DFT results

Formula, Space group, Case, expt., Functional, V/N [A^3/atom]
copper(II) oxide (CuO), No. 186, P = 2.5 GPa, CuO (C2/c) at ambient pressure: volume = 9.85 Å³/atom (diffraction), MACE-MPA-0 (machine-learned potential), 11
copper bismuthate (Bi₂CuO₄), No. 139, -, Bi2CuO4 (P4/ncc): volume = 14.90 Å³/atom (diffraction), r2SCAN+D3(BJ), 14
Mg2ZrO4, Imma, -, -, DFT (PBEsol), 12
GaP, P-6m2, -, GaP (F-43m): volume = 20.24 Å³/atom (diffraction), PW91, 18